DFT results

| Formula | Symmetry | Case | Method | Remark | Result | observed |
|---|---|---|---|---|---|---|
| La2AuAl7 | P-4m2 | - | SCAN | - | N(E) within ~0.2 eV of EF 0.254 states/eV per atom | - |
| Y3AgZn2 | P4/mmm | - | GGA-PBEsol | - | mean atomic volume 22.1 A^3/atom | - |
| Ag2ZnGeTe4 | I-42m | - | optPBE-vdW | - | mean atomic volume 32.0 A^3/atom | - |
| Mg3Te2S | Cc | -1.5% biaxial strain in the (001) plane | GGA-PBEsol | - | mean atomic volume 28.7 A^3/atom | - |
| H | Pa-3 | at 2 GPa | HSE06+D3 | doubtful: two programs disagree under rVV10 | theoretical electronic band gap 10.18 eV | H2 (solid, P63/mmc): optical gap = 10.9 eV (electronic excitation threshold at zero pressure) |
| HgBr2 | P3m1 | - | HSE | - | theoretical min. direct gap 2.673 eV | HgBr2 (Cmc21): band gap = 3.5 eV (end member of Hg(BrxI1-x)2) |
| Ga2Si2O7 | Fd-3m | - | r2SCAN+rVV10 | - | mean atomic volume 8.5 A^3/atom | - |
| Sc4NbTe4 | C2/m | - | GGA-PBEsol | - | mean atomic volume 24.7 A^3/atom | - |
| CaGa2P2O7 | R32 | - | RS-DDH | - | theoretical min. direct gap 6.361 eV | - |
| Mg2InNbO6 | R3 | - | r²SCAN | - | K0 165 GPa | - |
| NaYO2 | P63/mmc | +2% uniaxial strain along [11-20] | LDA | - | mean atomic volume 13.5 A^3/atom | unstrained NaYO2 (C2/c): volume = 13.62 Å³/atom (diffraction) |
| ScNiAl | P-62m | - | rev-vdW-DF2 | - | mean atomic volume 15.7 A^3/atom | - |
| Ga2S2Te | Cc | - | r²SCAN | - | average electron effective mass 0.30 m_e | - |
| CdAgBi | P63mc | - | HSE | without LO-TO splitting | highest Γ-point phonon frequency 111 cm-1 | - |
| Mg2BN2Cl | C2/c | - | HSE | - | heat of formation -1.28 eV/atom | - |
| Bi4O4TeS | Cmmm | - | GGA-PBEsol | doubtful: it relaxed to a cell whose proportions differ from the given one's by over 8% | mean atomic volume 18.7 A^3/atom | - |
| BaCdOS | P63mc | - | GGA-PBEsol | doubtful: two programs disagree under PBEsol | hole effective mass (harmonic mean over directions) 2.784 m_e | - |
| Ge5Si3 | P-4m2 | - | HISS | - | theoretical electronic band gap 1.22 eV | - |
| InGa2Sb2As | Imm2 | - | PBE0+SOC | - | theoretical min. direct gap 0.975 eV | - |
| PdSnTe2 | R-3m | - | BLYP | - | heat of formation -0.17 eV/atom | - |
| InAsS | P21/m | - | r2SCAN+SOC | - | heat of formation -0.46 eV/atom | - |
| Ba2Sc2P2N | I4/mmm | - | GGA-PBEsol | - | elastic stiffness coefficient c33 6.29 GPa; elastic stiffness coefficient c44 9.62 GPa; νH 0.174; longitudinal sound velocity vl (polycrystalline) 3.687 km s⁻¹; isotropic aggregate VS 2.316 km s⁻¹; Debye temperature ΘD from the average sound velocity 257.0 K | - |
| VCu4 | C2/m | - | r²SCAN | not the ground state | heat of formation 0.09 eV/atom | - |
| C2INO | P-1 | at 8 GPa | HSE06+D3 | - | theoretical min. direct gap 1.746 eV | - |
| Nb3VMo4 | P4/mmm | - | r²SCAN | - | lowest optical-branch frequency at the BZ center (negative for an imaginary mode) 53.81 cm-1 | - |
| Cd3Mg2SeTe4 | I-4m2 | - | HSE | - | theoretical electronic band gap 1.91 eV | - |
| LaPbSbO6 | P312 | - | BLYP | - | K0 106 GPa | - |
| L12 FePd3 | - | at 2.5 GPa | r²SCAN | - | lowest optical-branch frequency at the BZ center (negative for an imaginary mode) 135.1 cm-1 | - |
| Ba2Sr2Zn4Si3Ge | I4mm | - | LDA | doubtful | N(E) within ~0.4 eV of EF 0.201 states/eV per atom | - |
| BaCu | Cmcm | on the lattice of BaZn | GGA-PBEsol | - | N(E) within ~0.2 eV of EF 0.966 states/eV per atom; mean Fermi velocity ⟨vF⟩ 3.497 10⁵ m/s; isotropically averaged Drude plasma energy 3.448 eV; ρ0λ averaged over transport directions 16.80 10⁻¹⁶ Ω m² | - |
| FrRb2Ag3P2 | R-3m | - | GGA-PBEsol | - | mean atomic volume 28.6 A^3/atom | - |
| AuBi3O6 | P2/m | - | LDA | doubtful | hole effective mass (harmonic mean over directions) 1.324 m_e | - |